- CaGeSi [R3m]: PBE atomic volume 23.4 Å³ per atom
- ordered Sr₃Al₀.₅In₀.₅N₃ [P-6]: B3LYP (remark: doubtful: it includes the strain energy of another functional's geometry) ΔH_mix relative to Sr₃AlN₃ (P63/m) and Sr₃InN₃ (P63/m) 5.293 meV/atom
- Ga₂AlAs₃ [Cm], Zn on the Ga site (site 2 of 2), -1.6% biaxial strain in the (10-10) plane (cubic {211}), 12.5% Zn substitution: PBE theoretical widest gap in the density of states around EF 0.540 eV, theoretical HOMO-LUMO energy gap ΔEHL 0.000 eV
- (100) LaAlTe₃ surface [I-4m2], d_slab = 8.8 Å: PBEsol EA 5.14 eV
- (110) In₃Sn₂ surface [C2/m], d_slab = 13.8 Å: PBE theoretical bandgap 0.00 eV
- Mg₃La₃TlGa₂ [P-6]: PBE heat of formation -0.44 eV per atom
- ordered In₀.₅Ga₀.₅Se₀.₅Te₀.₅ [Cm]: HSE06@PBE theoretical bandgap 0.66 eV
- Sb₂SeTe₂ [R3m]: PBE+D3(BJ) theoretical widest gap in the density of states around EF 0.257 eV, theoretical HOMO-LUMO energy gap ΔEHL 0.257 eV; vs experiment: Sb2SeTe2 (alloy, R-3m): band gap = 0.42 eV (98 K, FTIR)
- Sn3GeS2Se6, sheet: PBEsol+D3 (remark: doubtful) EA 5.24 eV
- (010) InSb surface [Pmmn], d_slab = 8.8 Å: PBEsol (remark: doubtful: it includes the strain energy of another functional's geometry) surface energy σ 0.45 J/m²
- ordered Na₀.₅Li₀.₅Ta₀.₅Nb₀.₅O₃ [R3]: PBEsol heat of formation -2.68 eV per atom
- TaTiNb2O8 [Pmmm]: HSE06 theoretical bandgap 0.00 eV
- NbMoS₄ [P-3m1], As on the S site (site 2 of 4), 12.5% As doping: LDA density of states within about 0.4 eV of the Fermi energy 0.370 states/eV per atom
- (010) ordered Hf₀.₅Ti₀.₅ surface [Cm], d_slab = 4.6 Å: PBEsol WF 3.43 eV
- Fe5Ni [Cmmm]: SevenNet-l3i5 (machine-learned potential) atomic volume 11.7 Å³ per atom
- CdO, thin film exposing the (110) face, roughly 14 Å in thickness, outermost Cd sites occupied by Mg: HSE06@PBE EA 4.75 eV